Calculated properties

Within BEEF-vdW, Sn2PtSe6 (P-3m1) is found to have a mean atomic volume of 28 Å3/atom. Within EAM (force field), CoPd7 (I4/mmm) is found to have a mean atomic volume of 14 Å3/atom. Within DFT (PBEsol), Ru7Pb3 (C2/m) is found to have a mean atomic volume of 16 Å3/atom. Cs2VI5Br (I4mm) was studied in HSE06 hybrid DFT, where its mean atomic volume equals 44 Å3/atom. Within r2SCAN meta-GGA, SrBi2TiO6 (R3) is found to have a mean atomic volume of 15 Å3/atom. Within PET-MAD-S 1.6 (machine-learned potential), Y2As (P4/nmm) is found to have a mean atomic volume of 25 Å3/atom. MnFe3 (R-3m) (-1.2% uniaxial deformation along [0001]) was studied in DFT (PBEsol), where its mean atomic volume equals 11 Å3/atom. MgCd3O4 (Cmmm) (Imma-type ordering) was studied in HSE06 hybrid DFT, where its mean atomic volume equals 12 Å3/atom. Within PET-OMAD-S (machine-learned potential), SrPt2SnGe (P4/nmm) is found to have a mean atomic volume of 21 Å3/atom. ZrTaGaC (P63mc) was studied in DFT (PBEsol), where its mean atomic volume equals 15 Å3/atom. Within LAK, Ce2HfO6 (P-3m1) is found to have a mean atomic volume of 13 Å3/atom. VSCl (C2/m) was studied in r2SCAN+D3(BJ), where its mean atomic volume equals 18 Å3/atom. Within DFT (PBEsol), TiNb7 (P4/mmm) is found to have a mean atomic volume of 17 Å3/atom. MgTl2HfTe4 (I-42m) was studied in r2SCAN meta-GGA, where its mean atomic volume equals 34 Å3/atom. monoclinic barium bismuthate (C2/m) (+3% uniaxial deformation along [001]) was studied in PET-OMat-S (machine-learned potential), where its mean atomic volume equals 17 Å3/atom. As measured, unstrained BaBiO3 (C2/m) has a volume of 16.42 Å³/atom (diffraction). Within r2SCAN+D3(BJ), bismuthinite (bismuth(III) sulfide) (-1% uniaxial deformation along [001]) is found to have a mean atomic volume of 25 Å3/atom. In the lab, unstrained Bi2S3 (Pnma) shows a volume of 24.91 Å³/atom (diffraction). Within MACE-MPA-0 (machine-learned potential), Hg2Zn5S5Se2 (R3m) is found to have a mean atomic volume of 23 Å3/atom. Within DFT (PBEsol), Mg7In (P-6m2) is found to have a mean atomic volume of 22 Å3/atom. cubic lanthanum orthoferrite was studied in rev-vdW-DF2 (remark: doubtful), where its mean atomic volume equals 11 Å3/atom. As measured, LaFeO3 (Pnma) has a volume of 12.11 Å³/atom (diffraction). Within PET-OMat-S (machine-learned potential), potassium pentafluoromanganate(III) (P4/mmm) (remark: not the ground state) is found to have a mean atomic volume of 18 Å3/atom. Mo2CoAg (Pmm2) was studied in EAM (force field), where its mean atomic volume equals 16 Å3/atom. C4H8I4Sn (P-421c) (+1.5% biaxial strain in the (110) plane) was studied in r2SCAN+D3(BJ), where its mean atomic volume equals 19 Å3/atom. Experiment gives unstrained C4H8I4Sn (P-421c) a volume of 19.25 Å³/atom (298 K, diffraction). Mo3NbW2Ag2 (Pmm2) (external pressure of 3 GPa) was studied in r2SCAN+D3(BJ), where its mean atomic volume equals 16 Å3/atom. Within DFT (PBEsol), La2SbSe (Imma) is found to have a mean atomic volume of 31 Å3/atom. Within DFT (PBEsol), In5Ga3As8 (Pm) is found to have a mean atomic volume of 26 Å3/atom. Sr3Ga3Ge2TaO14 (P321) was studied in DFT (PBEsol), where its mean atomic volume equals 13 Å3/atom. HgZnSe2 (Cm) (Pm-type order, 50% pairs of dissimilar atoms) was studied in PET-OMat-S (machine-learned potential), where its mean atomic volume equals 27 Å3/atom. diplatinum silicide (Fm-3m) was studied in HSE06 hybrid DFT, where its mean atomic volume equals 15 Å3/atom. As measured, Pt2Si (I4/mmm) has a volume of 15.49 Å³/atom (diffraction). Mg5HgSSe5 (R3) was studied in PET-MAD-S 1.6 (machine-learned potential), where its mean atomic volume equals 26 Å3/atom. NiTi austenite was studied in HSE06 hybrid DFT, where its mean atomic volume equals 13 Å3/atom. Measurements on NiTi (P21/m) find a volume of 13.64 Å³/atom (diffraction). Within SevenNet-l3i5 (machine-learned potential), Ru2Ir9Co (P4/mmm) ((100)-plane biaxial strain: -1%) is found to have a mean atomic volume of 14 Å3/atom. Co4PdCu (P-6) was studied in EAM (force field), where its mean atomic volume equals 12 Å3/atom.